Computed values

- Zn2GeP2Cl2 (C2): PET-OMat-S+D3(BJ) (machine-learned potential) VRH shear modulus G 18.76 GPa, Hill Young's modulus EH 46.61 GPa, νH 0.242, longitudinal acoustic velocity (polycrystalline average) 3.909 km s⁻¹, transverse elastic wave velocity in the polycrystal 2.280 km s⁻¹, Debye temperature from elastic constants 268.3 K
- tantalum zirconium nitride (Ta4ZrN5) (P-6m2, no. 187): PET-OMat-S (machine-learned potential) VRH shear modulus G 198.2 GPa, Hill Young's modulus EH 489.7 GPa, elastic constant C11 576.8 GPa, elastic constant C12 164.0 GPa, elastic constant C13 149.1 GPa, elastic constant C33 703.8 GPa
- cubic K3Sb: PET-OMAD-S (machine-learned potential) VRH shear modulus G 6.77 GPa, Hill Young's modulus EH 17.39 GPa, elastic constant C11 15.91 GPa, elastic constant C12 12.13 GPa, elastic constant C44 14.71 GPa
- Ca2Mg4PBi3 (Cm): PET-MAD-S 1.6+D3(BJ) (machine-learned potential) VRH shear modulus G 26.46 GPa, Hill Young's modulus EH 64.99 GPa
- Ga2In2SbAs3 (Pm, no. 6): DFT (PBEsol) (remark: doubtful) VRH shear modulus G 29.36 GPa, Hill Young's modulus EH 75.13 GPa, νH 0.280, empirically estimated Vickers hardness 4.433 GPa, longitudinal acoustic velocity (polycrystalline average) 4.160 km s⁻¹, transverse elastic wave velocity in the polycrystal 2.301 km s⁻¹
- AlInAsSb (P3m1, no. 156): PBE+D3(BJ) VRH shear modulus G 26.59 GPa, Hill Young's modulus EH 68.42 GPa, elastic constant C11 92.51 GPa, elastic constant C12 38.72 GPa, elastic constant C13 26.76 GPa, elastic constant C33 111.8 GPa
- B2NP (R3m, no. 160): DFT (PBEsol) VRH shear modulus G 184.2 GPa, Hill Young's modulus EH 433.1 GPa, elastic constant C11 437.6 GPa, elastic constant C12 100.6 GPa, elastic constant C13 82.87 GPa, elastic constant C33 612.5 GPa
- indium telluride (InTe) (Pnnm, no. 58): DFT-LDA (remark: doubtful) VRH shear modulus G 16.21 GPa, Hill Young's modulus EH 41.68 GPa, νH 0.285, longitudinal acoustic velocity (polycrystalline average) 2.812 km s⁻¹, transverse elastic wave velocity in the polycrystal 1.541 km s⁻¹, Debye temperature from elastic constants 165.6 K [experiment: InTe (I4/mcm): Debye temperature = 169 K (single crystal, calorimetric, T^3 term of the specific heat)]
- rock salt SnTe (Fm-3m, no. 225): DFT (PBEsol) VRH shear modulus G 31.00 GPa, Hill Young's modulus EH 76.34 GPa, elastic constant C11 137.9 GPa, elastic constant C12 2.11 GPa, elastic constant C44 17.20 GPa, νH 0.231 [experiment: shear modulus = 20.8 GPa (isotropic average of measured elastic constants), Young's modulus = 51.2 GPa (ultrasonic pulse echo), C11 = 109.3 GPa (cubic, 293 K), C12 = 2.1 GPa (298 K), C44 = 11.72 GPa (298 K), Poisson's ratio = 0.267 (isotropic average of measured elastic constants)]
- Sn2GeS3 (P-3m1): PET-OMat-S (machine-learned potential) VRH shear modulus G 28.10 GPa, Hill Young's modulus EH 72.24 GPa, elastic constant C11 90.67 GPa, elastic constant C12 28.94 GPa, elastic constant C13 46.28 GPa, elastic constant C33 81.05 GPa
- BC2P (P2221): MACE-MPA-0 (machine-learned potential) VRH shear modulus G 107.3 GPa, Hill Young's modulus EH 264.3 GPa
- YOH (Fddd, no. 70): MACE-MPA-0 (machine-learned potential) VRH shear modulus G 49.38 GPa, Hill Young's modulus EH 128.2 GPa
- Pb3Si3N8 (R3, no. 146): PET-MAD-S 1.6 (machine-learned potential) VRH shear modulus G 46.33 GPa, Hill Young's modulus EH 125.6 GPa, elastic constant C11 200.2 GPa, elastic constant C12 92.73 GPa, elastic constant C13 112.1 GPa, elastic constant C33 305.5 GPa
- zirconium scandium silicide (Zr3Sc5Si8) (C2, no. 5): SevenNet-0 (machine-learned potential) VRH shear modulus G 39.43 GPa, Hill Young's modulus EH 105.9 GPa
- niobium tungsten vanadium silicide (NbWVSi6) (I4mm, no. 107): PET-OMat-S (machine-learned potential) VRH shear modulus G 127.6 GPa, Hill Young's modulus EH 309.0 GPa, elastic constant C11 268.4 GPa, elastic constant C12 153.6 GPa, elastic constant C13 98.37 GPa, elastic constant C33 369.2 GPa
- tungsten molybdenum silicide (W2MoSi6) (C222, no. 21): r2SCAN meta-GGA (remark: doubtful) VRH shear modulus G 165.7 GPa, Hill Young's modulus EH 401.7 GPa, νH 0.212, longitudinal acoustic velocity (polycrystalline average) 7.196 km s⁻¹, transverse elastic wave velocity in the polycrystal 4.352 km s⁻¹, Debye temperature from elastic constants 604.1 K